lacunar spinel GaMo4S8 (F-43m) was studied in rev-vdW-DF2, where its Mo spin moment equals 0.15 μ_B.
Within PBE+D3, orthorhombic BaY2ZnO5 (Pnma) is found to have a high-frequency dielectric constant ε∞ of 4.55.
When CuF2 (P21/c) is measured, the volume is 11.57 Å³/atom (diffraction). monoclinic CuF2 was studied in r2SCAN0, where its volume per atom equals 11.3 Å^3/atom.
Within PET-OMat, harmonic, on a structure that the potential relaxed and DFT didn't, monoclinic Na2Ti3O7 (P21/m) (remark: without LO-TO splitting) is found to have an ω_max(Γ) of 882 cm⁻¹.